KLaSiSe2S2 (space group P21)
functional: HSE
mean atomic volume: 29 A^3/atom

Ta2Ir5Co (space group Amm2), +1% biaxial strain in the (001) plane
functional: PET-OMat-S (machine-learned potential)
mean atomic volume: 15 A^3/atom

WMn2Ge (space group P4/mmm)
functional: r2SCAN-L
mean atomic volume: 13 A^3/atom

V3FeCo4 (space group I4/mmm)
functional: GGA-PBEsol
mean atomic volume: 11 A^3/atom

FeMn2PtNi4 (space group Pmmm)
functional: HISS
remark: not the ground state
mean atomic volume: 13 A^3/atom

silicon dioxide (SiO2) (space group I4_1/amd)
functional: rigid-ion Morse (force field)
remark: doubtful: it relaxed to a cell whose proportions differ from the given one's by over 8%
mean atomic volume: 9 A^3/atom
measured: SiO2 (P3221): volume 13.03 Å³/atom (diffraction)

TiRuNi3Al3 (space group Amm2), +1.6% uniaxial strain along [100]
functional: GGA-PBEsol
mean atomic volume: 13 A^3/atom

Hf2CoAl3 (space group Cmmm)
functional: SOGGA11
mean atomic volume: 17 A^3/atom

C5H10N2O7P2 (space group P-1), at 6 GPa
functional: HSE06+D3
mean atomic volume: 8 A^3/atom
measured: C5H10N2O7P2 (P-1) at ambient pressure: volume 9.14 Å³/atom (298 K, diffraction)

RbMnSb (space group P4/nmm)
functional: SCAN
mean atomic volume: 31 A^3/atom
measured: volume 31.60 Å³/atom (diffraction)

Lu4AsTe3 (space group Cmmm), at 1 GPa
functional: GGA-PBEsol
mean atomic volume: 25 A^3/atom

HfZr2N (space group Cmmm)
functional: GGA-PBEsol
mean atomic volume: 17 A^3/atom

La2Ir3InSi4 (space group P-4m2), at 1.5 GPa
functional: r²SCAN
mean atomic volume: 18 A^3/atom

YScAl4N6 (space group Pm), +1.2% uniaxial strain along [001]
functional: GGA-PBEsol
mean atomic volume: 10 A^3/atom

Cu2IrAl3 (space group P4/mmm)
functional: SevenNet-l3i5 (machine-learned potential)
mean atomic volume: 13 A^3/atom

Zr5NbC5 (space group C2/m)
functional: GGA-PBEsol
mean atomic volume: 13 A^3/atom